Simulation summary

formula	symmetry	case	functional	remark	calculated Eg [eV]	measured
titanium monosilicide	Cmmm	under biaxial strain of +4.5% in the (001) plane	DFT (PBE)	-	0.00	unstrained TiSi (Pnma): band gap 0 eV (metallic, no gap)
ordered CdS₀.₇₅Te₀.₂₅	Cm	4 GPa	HSE06@PBE	-	1.24	-
ScGaN₂O₈	P4̄	-	DFT (PBEsol)	-	3.85	-
boron phosphide	P6₃/mmc	-	r2SCAN meta-GGA	doubtful: so small a gap may close between the k-points	0.05	BP (F-43m): band gap 2.0 eV (300 K)
GaInN2	P3m1	-	HSE06 hybrid DFT	-	1.26	In0.5Ga0.5N (alloy, wurtzite, P63mc): band gap 1.75 eV (film, 295 K, optical absorption)
In₃Ga₅TeSe₇	Cm	under biaxial strain of +1.6% in the (100) plane	HSE06@PBE	-	0.73	-
ScAsSe₂Te	R3m	-	DFT (PBE)	-	0.28	-
GeTiCSn	Pmm2	-	DFT-LDA	-	0.00	-
Hf5WN6	P4/mmm	-	HSE06 hybrid DFT	-	0.00	-
Ga₅AlN₆	R3	under biaxial strain of -0.8% in the (0001) plane	HSE06@PBE	-	3.62	-
C15 CaAl₂	Fd3̄m	2 GPa	PBEsol+D3	-	0.00	-
InGa₅N₆	Cm	+1% axial strain in the [001] direction	DFT (PBEsol)	-	1.13	-